Simulation summary

DFT-PBE gives Si3C2Ge (P3m1) a volume of 13.2 Å³/atom.

DFT-PBEsol predicts that Zr2Nb3N5 (I4/mmm) has a volume of 11.0 Å³/atom.

PBE+U predicts that Mg24LuEu4 (I-43m) has a volume of 26.1 Å³/atom.

MACE-MPA-0 (machine-learned potential) predicts that BiFe2AlO6 (R3) (-4.5% biaxial strain in the (0001) plane) has a volume of 11.0 Å³/atom.

DFT-PBE gives V2SiN (P4/mmm) (remark: not the ground state) a volume of 11.9 Å³/atom.

DFT (LDA) predicts that BaTaNb2O6 (Cm) has a volume of 12.7 Å³/atom.

DFT-PBEsol predicts that AlZn (P-6m2) has a volume of 15.5 Å³/atom.

SevenNet-0 (machine-learned potential) gives Nb2CoInS2 (Pm) a volume of 16.6 Å³/atom.

AM05 gives sodium iodide (Fm-3m) (biaxial ε∥ = +1%, (111) plane) a volume of 34.5 Å³/atom. As measured, unstrained NaI (Fm-3m) has a volume of 33.90 Å³/atom (diffraction).

PET-OMat-S (machine-learned potential) predicts that tungsten diphosphide (C2/m) has a volume of 14.9 Å³/atom. As measured, WP2 (C2/m) has a volume of 14.60 Å³/atom (diffraction).

DFT-PBE predicts that Cu4Zn4AsP3 (P-43m) has a volume of 15.8 Å³/atom.

RPBE gives GeMg2Se3 (P-3m1) a volume of 22.9 Å³/atom.

DFT-PBEsol predicts that Sn2Pb2CGe3 (R3m) has a volume of 26.8 Å³/atom.

DFT-PBEsol gives fcc platinum a volume of 15.0 Å³/atom. Experiment gives it a volume of 15.09 Å³/atom (diffraction).

LAK predicts that TiPt2CoSi4 (Pm) has a volume of 14.7 Å³/atom.

non-SCC DFTB (tight binding) gives silicon dioxide (C2) (P = 2.5 GPa) a volume of 15.4 Å³/atom. Experimentally, SiO2 (P3121) at ambient pressure has a volume of 12.58 Å³/atom (diffraction).